Calculated properties

[r2SCAN+D3(BJ)] rhombohedral TiSnPtS6 (R3): conduction-band effective mass = 1.22 m₀
[LDA] AgCuZn2 (I-4m2), (100) surface, 5.6 Å film (remark: doubtful: it includes the strain energy of another functional's geometry): surface formation energy = 1.45 J m-2
[rev-vdW-DF2] rhombohedral Hf2TaSe6 (R-3): V/N = 23.6 Å^3/atom
[HSE06] monoclinic Li3AcAs2 (C2/m): D_calc = 5.412 g/cm³, average nearest-neighbour interatomic distance = 2.752 Å, mean As–neighbor distance (4 nearest neighbors) = 2.646 Å
[HSE06] InAl3As3Sb (P3m1), (11-20) surface, 4.2 Å film: ionisation energy = 5.91 eV
[r2SCAN] rhombohedral Zr2VCo3 (R-3m), neutral Vac_V, 24-atom cell: DOS within ~0.4 eV of E_F = 0.886 states/eV per atom
[PET-MAD-S 1.6 (machine-learned potential)] trigonal Mg4Rh2Ag3 (P-3m1): minimum optical phonon frequency ω_min at the Γ point (imaginary modes negative) = 75.05 cm^-1
[rVV10] orthorhombic ZrTa2MoS8 (Pmm2): spin polarization near E_F = 11.19 %, G_Hill = 23.88 GPa, Hill Young's modulus E_H = 61.95 GPa, highest spin magnetic moment among all atomic sites = 0.302 μ_B, isotropic Poisson ratio (VRH) = 0.297
[HSEsol] cubic Sc4C3 (I-43d), Sb_Sc, 1 in 16: calculated largest eigenvalue gap in the neighborhood of the Fermi level = 1.225 eV, calculated HOMO-LUMO energy gap ΔE_HL = 1.225 eV
[PBE0-1/3] orthorhombic Cs2LiBi (Cmcm), neutral V_Bi, 32-atom cell: highest spin magnetic moment among all atomic sites = 0.015 μ_B
[LDA] orthorhombic Al7P6As (Imm2), neutral V_P (site 1 of 3), 28-atom cell (remark: doubtful): total spin moment per cell = 0.331 μ_B, highest spin magnetic moment among all atomic sites = 0.070 μ_B
[PBEsol+SOC] (001)-oriented orthorhombic UWC2 surface (Pnma), 11.0 Å film: DOS within ~0.2 eV of E_F = 1.324 states/eV per atom
[HISS] (110)-oriented tetragonal Pt3Ag2 surface (I4/mmm), 5.9 Å film (remark: doubtful: it includes the strain energy of another functional's geometry): surface formation energy = 1.55 J m-2
[MACE-MPA-0 (machine-learned potential)] monoclinic Ba3Ga2GeSi (C2/c): E_form = -0.51 eV atom⁻¹
[r2SCAN+rVV10] (110)-oriented monoclinic HfNi2Te3 surface (C2/m), 11.2 Å film: DOS within ~0.2 eV of E_F = 0.549 states/eV per atom
[MVS] triclinic antimony trisulfide (P-1), nanosheet, 2 layers: calculated bandgap energy = 2.70 eV [measured: bulk Sb2S3 (orthorhombic, Pnma): band gap = 1.7 eV (300 K)]
[HSE06] (001)-oriented orthorhombic BaCdS2 surface (Pnma), 20.7 Å film (remark: doubtful: it includes the strain energy of another functional's geometry): surface formation energy = 0.47 J m-2
[PBEsol] hexagonal Cr4GeC2As (P-6m2): E_form = -0.16 eV atom⁻¹
[r2SCAN] orthorhombic Ba3SnO (Imma): unit-cell parameter a = 7.731 Å, unit-cell parameter b = 10.94 Å, lattice parameter c = 7.744 Å [measured: a = 7.676, b = 10.856, c = 7.676 Å (single crystal, 100 K, single-crystal XRD, on the paper's own axes)]
[rev-vdW-DF2] AgCl (R3m), (11-20) surface, 8.4 Å film: E_vac − E_CBM = 4.97 eV [measured: AgCl (Fm-3m): electron affinity = 3 eV]
[r2SCAN] tetragonal Mn8Co10NiPd (I4/mmm): E_form = -0.08 eV atom⁻¹
[HSE06] Ta (Im-3m), (001) surface, 14.8 Å film: DOS within ~0.2 eV of E_F = 0.795 states/eV per atom
[r2SCAN+rVV10] monoclinic TiCu3O4 (Cm), Ni_Cu (3-fold site), 1 in 9 (remark: doubtful: the average over energy may be far from the value at the Fermi level itself, and can even change the other way): DOS within ~0.4 eV of E_F = 0.280 states/eV per atom, spin polarization near E_F = -16.04 %
[PBEsol] rhombohedral Zr2Al2Si2C5 (R-3m), Ge_C (4-fold site), 1 in 15: energy of substitution = 4.25 eV